Computed values

1. Mn₄FePt₅ in Pmmm: r2SCAN meta-GGA net magnetization 0.00 Bohr magnetons per atom
2. Cs4SiTe4 in I-42m: GGA-PBE D_calc 2.84 g/cm3, energy above the lowest-energy combination of other phases 55 meV per atom, cohesive energy per atom 2.73 eV per atom
3. Sr2Co2O5 in Ima2: r²SCAN+U+rVV10 (remark: the magnetic order is undecided) largest atom-resolved magnetic moment 2.70 Bohr magnetons, μ0M 0.16 T, abs(P(EF)) 79 %, energetic preference for ferromagnetism over the lowest-lying alternative ordering -27 meV per magnetic atom [observed: ordered moment 3.12 μB (for Co, give or take 0.13, the larger of two, on the octahedral site, at 10 K, by neutron diffraction, on a powder)]
4. Ba2LaCu3O7 in Pmmm: r2SCAN meta-GGA V/N 13.8 Å³/atom